First-principles data

ordered Ge2.5Si0.5N4 (I-4), neutral Ge vacancy (site 1 of 2), 28-atom simulation cell
functional: GGA-PBEsol
average nearest-neighbor outward relaxation at the defect site: 0.032 Å
maximum host-atom displacement: 0.143 Å

3R-GaSe, atomically thin sheet, N = 2 layers
functional: PBEsol+D3(BJ)
energy of cleavage: 0.5 J/m²

BaSrTiSnO6 (Pmm2), neutral H interstitial, 30-atom cell, from the pure elements
functional: MACE-MPA-0 (machine-learned potential)
E_form: 0.1 eV

Mg6LuSc (P-6m2), neutral Mg vacancy (site 2 of 2), 24-atom cell, from the pure elements
functional: GGA-PBEsol
E_form: 1.5 eV

rutile-type SiO2, neutral Li in an interstitial position, 24-atom supercell at +1.5% (001) epitaxial strain
functional: r²SCAN
calculated max. energy gap near EF: 5.803 eV
calculated highest occupied to lowest unoccupied eigenvalue gap: 0.000 eV
experimental value: undoped SiO2 (P42/mnm): optical gap 8.75 eV (single crystal, 290 K, optical absorption threshold)

WMoC2 (P-6m2), (11-20) surface, 7.2 Å film
functional: GGA-PBEsol
remark: doubtful
D(E) averaged from about 0.2 eV below to about 0.2 eV above EF: 0.395 states/eV per atom

(100) RhCuF8 surface (Imm2), d_slab = 9.3 Å
functional: LDA
remark: doubtful
net spin moment: 0.3 μB per atom

(0001) Ta2NbCo9 surface (P-3m1), d_slab = 18.9 Å
functional: GGA-PBE
surface energy γ: 2.7 J/m²

(100) t-ZrO2 surface, d_slab = 3.6 Å
functional: GGA-PBE
ionization energy: 6.2 eV

Hf2TiCN2 (I4/mmm)
functional: r2SCAN+SOC
average volume per atom: 11 Å^3/atom

InAs (I-4m2), S substituting for As, -1% equibiaxial strain parallel to (001), S doping level 25%
functional: GGA-PBE
unit cell dimension a: 4.322 Å
c: 6.361 Å
average distance from the impurity site to the 4 nearest atoms: 2.681 Å
atomic volume change ΔΩ/Ω0: 1.413 %

1T-SnSe2 (P-3m1), sheet, 2 layers
functional: PBE+D3
E_vac − E_CBM: 5.6 eV
experimental value: SnSe2 (P-3m1): electron affinity 5.18 eV (n-type)

MgCdInGa3O8 (R3m)
functional: PW91
enthalpy of formation: -1.9 eV atom⁻¹

PtPdGeSi (Pmn21)
functional: SevenNet-l3i5 (machine-learned potential)
lowest optical phonon frequency at Γ (imaginary shown as negative): 34.22 cm-1

PbTiTe3 (R3m)
functional: rev-vdW-DF2
enthalpy of formation: -0.5 eV atom⁻¹

ZrNCl (R-3m)
functional: PBE+D3(BJ)
average volume per atom: 17 Å^3/atom
experimental value: volume 17.29 Å³/atom (diffraction)

(110) LaSO surface (Cmce), d_slab = 5.4 Å
functional: LDA
calculated minimum direct band gap: 1.940 eV

MgReN2 (P63/mmc)
functional: GGA-PBEsol
D(E) averaged from about 0.2 eV below to about 0.2 eV above EF: 0.698 states/eV per atom

Na3BiSe4 (I-43m), neutral Bi vacancy, 32-atom supercell, referenced to the pure elements
functional: rSCAN
remark: doubtful: it includes the strain energy of another functional's geometry
E_form: 0.7 eV

hcp Ag (P63/mmc)
functional: GGA-PBE
D(E) averaged from about 0.4 eV below to about 0.4 eV above EF: 0.283 states/eV per atom

P-Ti3AlC
functional: GGA-PBEsol
unit cell dimension a: 4.141 Å
experimental value: a = 4.156 Å (perovskite)

Li2SnWO6 (R3), neutral W vacancy, 40-atom simulation cell
functional: r²SCAN
total magnetic moment per cell: 6 Bohr magnetons
largest local magnetic moment (spin contribution): 0.745 Bohr magnetons

PbSn2C3 (P3m1), In substituting for Sn (site 2 of 2), sublattice concentration 1/8
functional: HSE03
remark: doubtful
total magnetic moment per cell: 0.000 Bohr magnetons
largest local magnetic moment (spin contribution): 0.000 Bohr magnetons

Si2CGe (P63mc), Ga substituting for Si (3-fold site), 6.25% Ga doping
functional: LDA
D(E) averaged from about 0.4 eV below to about 0.4 eV above EF: 0.139 states/eV per atom